HfMoCu in P4/nmm was studied in PBEsol, where its lowest zone-center optical phonon frequency (negative if imaginary) equals 74.42 1/cm.
Zn3CdO2S2 in C2 (+1% biaxial strain parallel to (001)) was studied in evGW@r2SCAN, where its theoretical bandgap energy equals 2.57 eV.
Within rVV10, SeTe2 in P1 (-0.5% biaxial strain parallel to (001)) is found to have a ΔE vs. the undeformed cell of 0.429 meV/atom and an avg. in-plane stress (+ = tension) of -0.428 GPa.
CuPbBi in F-43m (under an applied pressure of 3 GPa) was studied in HSE06, where its theoretical bandgap energy equals 0.00 eV.
Within HSE06, Y4Se3STe2 in C2 is found to have a theoretical E_g (direct) of 2.544 eV.
Within BEEF-vdW, Ni2AuAg in Fm-3m is found to have a density of states within about 0.2 eV of the Fermi energy of 1.488 states/eV per atom, a Fermi velocity averaged over the Fermi surface of 1.753 10⁵ m/s, an electron spin polarization in an energy window around E_F of -60.92 %, a G_Hill of 33.41 GPa, a Hill Young's modulus E_H of 92.18 GPa and a C11 of 136.3 GPa.
Sc3Pt2Au in P4/mmm was studied in PBEsol+SOC, where its density of states within about 0.2 eV of the Fermi energy equals 0.594 states/eV per atom.
Within PBEsol, SrMgAg in P4/nmm is found to have an electrical resistivity at 300 K of 13.5 uOhm cm.
Within r2SCAN, Sr2Mn3As2O2 in I-4m2 is found to have a lowest zone-center optical phonon frequency (negative if imaginary) of 82.89 1/cm.
Within r2SCAN, In3N2P in P31m is found to have a formation energy from the elements of -0.06 eV/atom.
Within PBEsol, Ga6P3As2Sb in P3m1 is found to have a G_Hill of 43.10 GPa, a Hill Young's modulus E_H of 107.5 GPa, a C11 of 134.4 GPa, a C12 of 45.39 GPa, a C13 of 30.63 GPa and a C33 of 155.2 GPa.
ScCa2BiO6 in R3 (under +1.12% shear between [0001] and [11-20]) was studied in GW (G0W0@HSE06), where its theoretical E_g (direct) equals 4.861 eV.
Within r2SCAN, TlMgBiBr6 in P312 (remark: without LO-TO splitting) is found to have an ω_max(Γ) of 226 1/cm.
Within r2SCAN, CsTlIn2I4 in P2/m ([010] axis strained uniaxially by +1%) (remark: without LO-TO splitting) is found to have an ω_max(Γ) of 77 1/cm.
AgInC4P2N2 in Cmm2 was studied in AM05, where its theoretical bandgap energy equals 3.31 eV.
Within PBEsol, BaSrMgP2 in Cmc21 (remark: doubtful) is found to have an average electronic part of the relative permittivity of 8.520 and a zero-frequency electronic refractive index (directional average) of 2.919.
Sr3CaBr8 in I4/mmm ([001] axis strained uniaxially by +1.5%) was studied in r2SCAN, where its lowest zone-center optical phonon frequency (negative if imaginary) equals -25.95 1/cm.
Within r2SCAN, TaNi2Si2 in I4/mmm is found to have a ρ_ph(300 K) in the ab plane of 28.80 uOhm cm, a phonon-limited electrical resistivity ρ_c at room temperature of 20.71 uOhm cm, a λ_e-ph of 0.349 and an electron mean free path at room temperature of 5.879 nm.
Within PBEsol, HgAt2 in P42/nmc is found to have a conduction-band effective mass of 0.07 m_e.
SrPb3S4 in Pm-3m was studied in r2SCAN, where its bulk modulus equals 57 GPa.
Within PBEsol, GeTiO4 in P21/c (remark: without LO-TO splitting) is found to have an ω_max(Γ) of 795 1/cm.
GeF4 in I-43m was studied in r2SCAN+rVV10+SOC, where its volume per atom equals 14.6 A^3/atom. Measurements on GeF4 (I-43m) find a volume of 16.50 Å³/atom (diffraction).
Ca3GaAsO3 in P63/mmc was studied in HSE06, where its theoretical E_g (direct) equals 1.553 eV.
Hf4GaAlN2 in P-6m2 was studied in PET-MAD-S 1.6 (machine-learned potential), where its formation energy from the elements equals -1.19 eV/atom.